DFT results

r2SCAN+rVV10 gives AsGe9 in R3m, No. 160 a magnetic moment of 0.00 μB per atom.
r²SCAN gives Ca8H in Fm-3m, No. 225 a volume of 37.0 Å³ per atom.
r2SCAN+rVV10 gives a (331)-oriented surface of GaTc2W in Fm-3m, No. 225 a surface energy of 3.21 J/m².
GGA-PBE gives TiPt3 in Pmmn a formation energy of -0.82 eV per atom.
HSE (25% exact exchange in Si, 33% in Ge) defect energies with mass action gives Ga-doped Ge with a doping level of 10^19.95 cm⁻³ and a growth temperature of 650 °C (remark: an upper limit) a log10 of the compensating charge per cm³ of 12.
HSE predicts that ILaS in Pbca, No. 61 has a calculated band gap of 3.10 eV.
r²SCAN predicts that LiNi2Pr2 in P4/mbm, No. 127 has a formation energy of -0.15 eV per atom.
r2SCAN+rVV10, against HSE06's band edges gives a substitutional Na impurity at the Sr site (Na_{Sr}) in Se4SiSr2 in P2_1, No. 4 a dopant acceptor level above the valence-band top of 0.62 eV and a defect's deepest level, from the nearer band edge of 0.62 eV.
r²SCAN gives brannerite-type MgO6V2 a volume of 11.2 Å³ per atom. In experiments on it, the volume is 11.28 Å³/atom (diffraction).
HSE gives ordered Ga0.6Al0.4P in Cmc2_1, No. 36 a calculated least direct gap of 2.57 eV.
r²SCAN predicts that SrS2 in I4/mcm has a magnetic moment of 0.00 μB per atom.
r²SCAN gives a (010)-oriented surface of In4KNi in Cmcm, No. 63 (no spin) a work function of 3.74 eV.
r2SCAN gives ZnTe, doped with 10^16.8 cm⁻³ P, grown at 485 °C with anion share 0.42 (remark: an upper limit) a log10 of the compensating charge per cm³ of 12.
PBE (five facets) gives AuCu (B2) at Cu richness 0 a share of {100} facets of 2.45 %, a share of the leading facets of 54.8 %, a spread of the work function of 86 meV and a mean surface stress of -0.714 N/m.
GGA-PBE gives a (100)-oriented surface of SrSi2-type BaSi2 a work function of 3.18 eV.
r²SCAN predicts that the (0001) surface of BaScCu8 in R3m (another cut) has a surface energy of 0.73 J/m².
r²SCAN predicts that HgKNa3O3 in P4/nmm, No. 129 has a magnetic moment of 0.00 μB per atom.
r2SCAN+rVV10 gives BCs3N2 in I4/mmm, No. 139 a density of 4.74 g/cm³, an energy above competing phases of 52 meV/atom and a cohesive energy of 3.57 eV/atom.
r2SCAN+rVV10 predicts that N2U in Fm-3m, No. 225 (no spin) has a calculated least direct gap of 1.06 eV.
r²SCAN gives a (001)-oriented surface of CuS2Tm in P2/m, No. 10 a surface energy of 0.37 J/m².
r²SCAN predicts that In2O3: In2O3 with 1 F and 2 H added, structure a66fb0 has an energy from the start of -0.75 eV.
r²SCAN predicts that a (103)-oriented surface of ErPt2Si2 in I4/mmm, No. 139 has a surface energy of 1.22 J/m².
DD-r2SCANH with spin-orbit coupling predicts that BiIO2Sr in Cmcm, No. 63 has a calculated band gap of 4.51 eV.
r2SCAN+rVV10 gives H2HfO6P2 in P-3, No. 147 a calculated least direct gap of 5.78 eV.